First-principles data

PBEsol predicts that ScGe2GaSeS4 (Cm) has a ρ of 4.262 g/cm³, a nearest-neighbor distance averaged over all atoms of 2.470 Å, an a of 11.69 Å, a unit cell dimension b of 5.293 Å, a c of 8.248 Å and an angle β between the conventional lattice vectors a and c of 134.5 °.
r²SCAN predicts that TaVIr2O8 (Immm) has a ρ of 9.537 g/cm³, a nearest-neighbor distance averaged over all atoms of 1.971 Å, an a of 6.185 Å, a unit cell dimension b of 6.446 Å, a c of 6.501 Å and an average of the 6 shortest interatomic distances from the Ta site of 1.984 Å.
PBEsol predicts that HfMoN2 (Pnnm) has a ρ of 11.70 g/cm³, a nearest-neighbor distance averaged over all atoms of 2.218 Å, an a of 5.033 Å, a unit cell dimension b of 5.742 Å, a c of 2.971 Å and an average of the 6 shortest interatomic distances from the Hf site of 2.224 Å.
PBEsol predicts that tetragonal NbMnGa (No. 107) has a ρ of 8.572 g/cm³, a nearest-neighbor distance averaged over all atoms of 2.566 Å, an a of 3.065 Å, a c of 8.975 Å and an average of the 14 shortest interatomic distances from the Nb site of 2.821 Å.
HSE06 gives tetragonal SrCa2NP (No. 123) a ρ of 3.134 g/cm³, a nearest-neighbor distance averaged over all atoms of 2.592 Å, an a of 4.732 Å, a c of 5.034 Å and an average of the 12 shortest interatomic distances from the P site of 3.418 Å.
PBEsol predicts that tetragonal EuIn2O4I (No. 123) has a ρ of 6.987 g/cm³, a nearest-neighbor distance averaged over all atoms of 2.335 Å, an a of 3.911 Å, a c of 8.896 Å and an average of the 4 shortest interatomic distances from the In site of 2.120 Å.
r²SCAN predicts that orthorhombic HfScRh2Cu2Si4 (No. 21) has a ρ of 7.553 g/cm³, a nearest-neighbor distance averaged over all atoms of 2.439 Å, an a of 5.375 Å, a unit cell dimension b of 10.18 Å, a c of 5.373 Å and an average bond length from Sc to its 16 closest atoms of 3.049 Å.
HSE06 gives monoclinic CsK2InCl4 (No. 10) a ρ of 2.756 g/cm³, a nearest-neighbor distance averaged over all atoms of 3.216 Å, an a of 7.997 Å, a unit cell dimension b of 4.621 Å, a c of 8.075 Å and an angle β between the conventional lattice vectors a and c of 109.2 °.
PBEsol gives monoclinic ZnH4O2Br2 (No. 12) a ρ of 3.474 g/cm³, a nearest-neighbor distance averaged over all atoms of 1.394 Å, an a of 7.753 Å, a unit cell dimension b of 8.724 Å, a c of 3.774 Å and an angle β between the conventional lattice vectors a and c of 102.0 °.
PBEsol predicts that orthorhombic CuNb5 (No. 65) has a ρ of 8.737 g/cm³, a nearest-neighbor distance averaged over all atoms of 2.775 Å, an a of 4.532 Å, a unit cell dimension b of 9.793 Å, a c of 4.522 Å and an average of the 8 shortest interatomic distances from the Cu site of 2.779 Å.
PBEsol predicts that cubic SiB6 has a ρ of 2.219 g/cm³, a nearest-neighbor distance averaged over all atoms of 1.843 Å, an a of 4.113 Å and an average of the 24 shortest interatomic distances from the Si site of 3.022 Å. In experiments on it, a = 4.13 Å (diffraction). In experiments on SiB6 (orthorhombic, Pnnm), the density is 2.47 g/cm³.
r²SCAN gives CaScGa (P63/mmc) a ρ of 3.627 g/cm³, a nearest-neighbor distance averaged over all atoms of 3.001 Å, an a of 4.932 Å, a c of 6.725 Å and an average of the 14 shortest interatomic distances from the Ca site of 3.315 Å.
PBEsol predicts that triclinic Zn9AlGa2 (No. 2) has a ρ of 6.991 g/cm³, a nearest-neighbor distance averaged over all atoms of 2.621 Å, an a of 5.443 Å, a unit cell dimension b of 6.194 Å, a c of 6.212 Å and an average bond length from Al to its 12 closest atoms of 2.759 Å.
r²SCAN gives tetragonal IrCu (No. 129) a ρ of 16.38 g/cm³, a nearest-neighbor distance averaged over all atoms of 2.566 Å, an a of 2.717 Å, a c of 7.024 Å and an average of the 13 shortest interatomic distances from the Ir site of 2.723 Å.
r²SCAN predicts that tetragonal CdHgS2 (No. 122) has a ρ of 6.067 g/cm³, a nearest-neighbor distance averaged over all atoms of 2.553 Å, an a of 5.905 Å, a c of 11.84 Å and an average of the 4 shortest interatomic distances from the S site of 2.559 Å.
r²SCAN predicts that monoclinic MnCoP4 (No. 10) has a ρ of 5.109 g/cm³, a nearest-neighbor distance averaged over all atoms of 2.245 Å, an a of 4.971 Å, a unit cell dimension b of 2.733 Å, a c of 5.689 Å and an angle β between the conventional lattice vectors a and c of 90.18 °.
r²SCAN predicts that tetragonal Ta8Co3C (No. 89) has a ρ of 15.36 g/cm³, a nearest-neighbor distance averaged over all atoms of 2.502 Å, an a of 5.971 Å, a c of 4.961 Å and an average of the 10 shortest interatomic distances from the Co site of 2.553 Å.
r²SCAN predicts that monoclinic LiNiO2 (No. 14) has a ρ of 4.862 g/cm³, a nearest-neighbor distance averaged over all atoms of 1.921 Å, an a of 4.911 Å, a unit cell dimension b of 2.916 Å, a c of 4.882 Å and an angle β between the conventional lattice vectors a and c of 107.5 °. Experiment gives LiNiO2 (layered, R-3m) a density of 4.8 g/cm³ (theoretical (crystallographic) density).
r²SCAN gives Hf2C (P42/mnm) a ρ of 12.50 g/cm³, a nearest-neighbor distance averaged over all atoms of 2.275 Å, an a of 5.405 Å, a c of 3.354 Å and an average of the 3 shortest interatomic distances from the Hf site of 2.280 Å.
PBEsol gives MoSi2C3 (I-4m2) a ρ of 4.657 g/cm³, a nearest-neighbor distance averaged over all atoms of 1.915 Å, an a of 3.098 Å, a c of 13.98 Å and an average of the 4 shortest interatomic distances from the Mo site of 2.034 Å.
r2SCAN+D3(BJ) predicts that tetragonal OF2 (No. 141) has a ρ of 1.814 g/cm³ and a c of 7.678 Å.
r²SCAN gives trigonal CsLaSe2 (No. 164) a ρ of 4.846 g/cm³, a nearest-neighbor distance averaged over all atoms of 3.208 Å, an a of 4.452 Å, a c of 8.578 Å and an average of the 6 shortest interatomic distances from the La site of 3.045 Å.
PBEsol gives B2 LuZn (No. 221) a ρ of 9.882 g/cm³, a nearest-neighbor distance averaged over all atoms of 2.971 Å, an a of 3.431 Å and an average of the 8 shortest interatomic distances from the Lu site of 2.971 Å. Experiment gives it a = 3.491 Å (CsCl type, 298 K).
r²SCAN gives tetragonal CoMoCu (No. 129) a ρ of 9.625 g/cm³, a nearest-neighbor distance averaged over all atoms of 2.463 Å, an a of 3.032 Å, a c of 8.201 Å and an average of the 9 shortest interatomic distances from the Co site of 2.533 Å.